Simulation summary

Formula & Space group & System & Method & Remark & Result & lab value \\
\hline
Zr$_3$Co$_4$Ge$_4$ & Immm, No. 71 & biaxial ε$_∥$ = -1.6%, (001) plane & HSE06 hybrid DFT & - & electronic density of states near the Fermi level (within about 0.4 eV) 0.379 states/eV per atom; energy relative to the unstrained structure 9.095 meV per atom; ⟨σ$_∥$⟩ (tension positive) -6.441 GPa & - \\
ScSnSbTe4 & R3m & -1% uniaxial strain along [0001] & r2SCAN+rVV10 & - & V/N 31.2 Å³ per atom & - \\
Ti$_2$MoAu & P4/mmm, No. 123 & - & HSE06 hybrid DFT & - & electronic density of states near the Fermi level (within about 0.2 eV) 0.618 states/eV per atom; ⟨v$_F$⟩ 4.007 10⁵ m/s & - \\
SrIrGe$_3$ & Fmm2, No. 42 & - & r2SCAN meta-GGA & - & electronic density of states near the Fermi level (within about 0.4 eV) 0.356 states/eV per atom; largest normal-mode wavenumber at the simulation cell's Brillouin-zone center 248.7 cm-1 & - \\
ordered BaCa$_2$PSb$_{0.5}$As$_{0.5}$ & I4mm, No. 107 & - & r2SCAN meta-GGA & - & volumetric mass density 3.074 g/cm³; average nearest-neighbor distance 2.893 Å; unit-cell edge length a 7.261 Å; unit cell dimension c 14.21 Å; avg. distance from Sb to its 4 NNs 3.263 Å; avg. distance from As to its 4 NNs 3.032 Å & - \\
Ti$_3$Au$_2$NiGaAl$_2$ & Amm2, No. 38 & - & DFT-LDA & - & electronic density of states near the Fermi level (within about 0.2 eV) 0.821 states/eV per atom & - \\
SbNO & P-4, No. 81 & - & sX-LDA & - & calculated direct gap E$_g$,dir 1.982 eV & - \\
ordered Ba$_{0.2}$Sr$_{0.4}$Ca$_{0.4}$O & C2/m, No. 12 & - & r2SCAN meta-GGA & - & calculated band-gap energy 3.46 eV & - \\
Ti$_3$Si & I4/mmm, No. 139 & - & DFT (PBEsol) & without LO-TO splitting & highest-frequency Γ mode without LO–TO splitting 337 cm-1 & - \\
2H-tungsten disulfide & P6$_3$/mmc, No. 194 & external pressure of 2 GPa & r2SCAN+D3(BJ) & - & calculated direct gap E$_g$,dir 1.934 eV & WS2 (P63/mmc): smallest direct gap = 1.97 eV (roughly, as the A exciton's energy, at an unstated temperature, by spectroscopic ellipsometry, on exfoliated multilayer flakes) \\
Ba3InN3 & P63/m & - & DFT (PBEsol) & - & softest optical mode frequency at q = 0 (negative if unstable) 68.54 cm-1; average κ$_L$ at room temperature 1.848 W m⁻¹ K⁻¹; phonon thermal conductivity perpendicular to the c-axis at room temperature 1.593 W m⁻¹ K⁻¹; lattice thermal conductivity in the c direction at room temperature 2.358 W m⁻¹ K⁻¹; average lattice thermal conductivity of the isotopically pure crystal at room temperature 1.851 W m⁻¹ K⁻¹ & - \\
Cs$_2$SeI$_4$ & I4/mmm, No. 139 & - & DFT (PBEsol) & - & Voigt–Reuss–Hill shear modulus 4.65 GPa; VRH Young's modulus 11.63 GPa; elastic modulus C$_{11}$ 12.83 GPa; elastic modulus C$_{12}$ 4.17 GPa; elastic modulus C$_{13}$ 5.62 GPa & - \\